compound, space group, case, method, remark, result, expt.
orthorhombic ordered W₀.₅Mo₀.₅, "Cmme, orthorhombic", -1% biaxial strain in the (010) plane, MACE-MPA-0 (machine-learned potential), without LO-TO splitting, maximum zone-center phonon frequency (no LO-TO splitting) 244 cm⁻¹, -
ZnSeO₄, -, freestanding sheet, PBE, -, E_vac − E_CBM 6.20 eV, -
KScTi2O6, Amm2, on the lattice of KScSn2O6, PW91+U, -, calculated band gap 2.68 eV, -
löllingite (FeAs₂), -, -, GW (G0W0@PBE), -, calculated band gap 0.45 eV, band gap 0.22 eV
HfMoN2, P-3m1, +0.75% uniaxial strain along [1-100], PET-OMAD-S (machine-learned potential), -, elastic strain energy 0.570 meV/atom; longitudinal stress in uniaxial tension (+) or compression (−) 2.306 GPa, -
WMoSi4, Cmme, +2% biaxial strain in the (010) plane, CHGNet 0.3.0 (machine-learned potential), -, volume 13.9 A^3/atom, -
monoclinic Al₅CuRh₂, "Pm, monoclinic", -, PBEsol, -, average of the 13 shortest interatomic distances from the Rh site 2.747 Å, -
cubic FeEu₃O, "Pm3̄m, cubic", -3% biaxial strain in the (110) plane, PBE, -, volume 23.3 A^3/atom, -
B4 ZnO, -, -, BLYP+D3(BJ), without LO-TO splitting, maximum zone-center phonon frequency (no LO-TO splitting) 555 cm⁻¹, "highest zone-centre phonon 551.7 cm⁻¹ (single crystal, 10 K, inelastic neutron scattering)"
orthorhombic NiPtCoFe, "Pmmm, orthorhombic", -0.75% uniaxial strain along [010], MACE-MPA-0 (machine-learned potential), -, volume 12.6 A^3/atom, -
tetragonal SnTiBa₂O₆, "P4/mmm, tetragonal", -, PBEsol, -, volume 13.4 A^3/atom, -
La2Ni2I, P-6m2, -, PBEsol, -, volume 24.9 A^3/atom, -
rhombohedral ZrSiGe₂, "R3m, rhombohedral", -, PET-OMat-S (machine-learned potential), -, E_form 0.25 eV per atom, -
tetragonal ZnSnO₂, "P4mm, tetragonal", -, PBE+D3(BJ), -, volume 16.8 A^3/atom, -
trigonal ordered Sc₀.₅Ga₀.₅N, "P3m1, trigonal", on the lattice of InGaN2, r2SCAN, -, electron effective mass m* 0.22 mₑ, -
MoSTe, -, "sheet, +1.5% biaxial strain in its plane", PBEsol, -, elastic strain energy 5.524 meV/atom; mean in-plane stress (σ_xx + σ_yy)/2 (negative in compression) 1.958 N/m, -
monoclinic VTaTiSi₆, "P2, monoclinic", -, SevenNet-l3i5 (machine-learned potential), -, E_form -0.50 eV per atom, -
rhombohedral Mo₃WZrHf, "R3m, rhombohedral", "+3% biaxial strain in the (0001) plane, other dimensions held", PBEsol, -, average nearest-neighbour interatomic distance 2.846 Å; minimum distance from Hf to its nearest neighbors 3.150 Å; distance from Hf to its farthest first-shell neighbor 3.338 Å, -
cubic TiBaO₃, -, +1% uniaxial strain along [110], PET-MAD-S 1.6 (machine-learned potential), without LO-TO splitting, maximum zone-center phonon frequency (no LO-TO splitting) 459 cm⁻¹, "unstrained TiBaO3 (P4mm): highest zone-centre phonon 515 cm⁻¹ (single crystal, Raman)"
HfNi5, F-43m, -, MACE-MPA-0 (machine-learned potential), -, volume 12.5 A^3/atom, -
trigonal VAuTe₂, "P3̄m1, trigonal", -, LDA, not the ground state, total magnetic moment per atom 0.00 μB per atom, -
NiAs-type MoN, -, -, PBEsol, doubtful, ⟨v_F⟩ 3.680 10⁵ m/s, -
tetragonal AlTiSm₂O₆, "P4/mmm, tetragonal", at 4.5 GPa, PBE, -, cell parameter a 3.831 Å; lattice parameter c 7.608 Å; theoretical density 7.011 g/cm^3; average nearest-neighbour interatomic distance 2.043 Å; minimum distance from O to its nearest neighbors 1.869 Å; distance from O to its farthest first-shell neighbor 1.935 Å, -
orthorhombic CoYSrO₄, "Cmcm, orthorhombic", Amm2 order with 78% unlike pairs, LDA, -, mean density of states in a window of roughly ±0.4 eV centred on E_F 0.431 states/eV per atom; spin polarization around the Fermi energy -53.79 %; max. atomic spin moment m_s 0.808 μ_B, -
monoclinic Ni₂PdIrSi₄, "Pm, monoclinic", -, PBEsol, -, average of the 10 shortest interatomic distances from the Ir site 2.555 Å, -
kesterite SnZnCu₂Se₄, "I4̄, tetragonal", at 0.5 GPa, PBE, -, cell parameter a 5.752 Å; lattice parameter c 11.49 Å; theoretical density 5.477 g/cm^3; average nearest-neighbour interatomic distance 2.462 Å; minimum distance from Zn to its nearest neighbors 2.486 Å; distance from Zn to its farthest first-shell neighbor 2.486 Å, "SnZnCu2Se4 (tetragonal, I-4): density 5.657 g/cm³ (single crystal, grown by chemical transport, X-ray density); SnZnCu2Se4 (tetragonal, I-4) at ambient pressure: a = 5.681 Å"
trigonal Mo₃Ta₃Si₂C₄, "P3m1, trigonal", -, PET-OMat-S (machine-learned potential), -, volume 12.4 A^3/atom, -
PbO, -, "freestanding sheet, +3% biaxial strain in its plane", PBEsol, -, ionization potential 4.52 eV, -
trigonal Ga₂Au, "P3̄m1, trigonal", -, PBE, doubtful, ⟨v_F⟩ 10.77 10⁵ m/s, -
tetragonal Pd₉PtFe₂, "P4/mmm, tetragonal", -, r2SCAN, -, calculated band gap 0.00 eV, -
L12 Ga₃Sc, "Pm3̄m, cubic", -, r2SCAN, -, lowest zone-centre optic mode frequency (negative when imaginary) 127.3 cm⁻¹, -
BaSrAu10, P6/mmm, -, LDA, -, mean density of states in a window of roughly ±0.4 eV centred on E_F 0.370 states/eV per atom, -